With r²SCAN, we obtain for strontium tin oxide (space group P21/m) a field gradient Vzz (Sr) of 4.25 ×10²¹ V/m², a field gradient's asymmetry (Sr) of 0.89, a quadrupole coupling size (Sr) of 31.3 MHz, a highest NQR line (Sr) of 4.87 MHz, a field gradient Vzz (Sn) of -24.3 ×10²¹ V/m² and a field gradient's asymmetry (Sn) of 0.01. When SrSnO3 (Pnma) is measured, the field gradient asymmetry is 0.73 (for Sr, by nuclear magnetic resonance) and the quadrupole coupling is 31.6 MHz (for Sr, for ⁸⁷Sr, by nuclear magnetic resonance).
Calculations on Cs2CaPu3O12 (space group P-1) with r²SCAN+U yield a mean Bader basin volume (Cs) of 40.7 Å³, a mean Bader basin volume (Ca) of 11.8 Å³, a mean Bader basin volume (Pu) of 13.5 Å³ and a mean Bader basin volume (O) of 16.8 Å³.
With r²SCAN, we obtain for Y2MgPd5Zn2 (space group P4/mbm) a volume of 18 Å³ per atom.
With r²SCAN+U, we obtain for CsGaVF6 (space group P312) an electrons per atom (filled shells, Cs 5p) of 6.0, a band centre from the valence band top (filled shells, Cs 5p) of -8.58 eV, an electrons per atom (filled shells, Ga 4s) of 0.4, a band centre from the valence band top (filled shells, Ga 4s) of -9.32 eV, an electrons per atom (filled shells, Ga 4p) of 0.5 and a band centre from the valence band top (filled shells, Ga 4p) of -7.46 eV.
Calculations on FeCoIr (space group I4mm) with r²SCAN yield a plasma frequency of 6.03 eV, a rms Fermi velocity of 5.80 ×10⁵ m/s, a resistivity times mean free path of 9.02 ×10⁻¹⁶ Ω m², a lowest plasma frequency of 5.41 eV, a highest plasma frequency of 6.31 eV and a resistivity times mean free path along best axis of 7.87 ×10⁻¹⁶ Ω m².
With r²SCAN, we obtain for CrCo6Al5 (space group Cmmm) a plasma frequency of 2.79 eV, a rms Fermi velocity of 2.55 ×10⁵ m/s, a resistivity times mean free path of 18.5 ×10⁻¹⁶ Ω m², a lowest plasma frequency of 2.07 eV, a highest plasma frequency of 3.37 eV and a resistivity times mean free path along best axis of 13.5 ×10⁻¹⁶ Ω m².
With r²SCAN+rVV10, we obtain for Ba2U3S8 (space group C2/m) a spin polarisation of current of 100 %.
Calculations on Zr12Co6Sb (space group Im-3) with r²SCAN yield a nearest neighbours (Zr–Co) of 2.38 Å and a nearest neighbours (Zr–Sb) of 3.21 Å.
Calculations on Pb2SnS3 (space group Imm2) with r²SCAN+rVV10 yield an electron mass (along b) of 0.13 m_e, an electron mass (along a) of 0.16 m_e and an electron mass (along c) of 0.20 m_e.
With r²SCAN, we obtain for BaGdCuO2(BO3) (space group P4bm) a volume of 12 Å³ per atom.
With r²SCAN, we obtain for Sc4ZnC2Bi (space group P-6m2) a states at the Fermi level of 0.43 per eV per atom.
With r²SCAN, we obtain for BaNiAs2 (space group Cmcm) a formation energy of -0.8 eV per atom.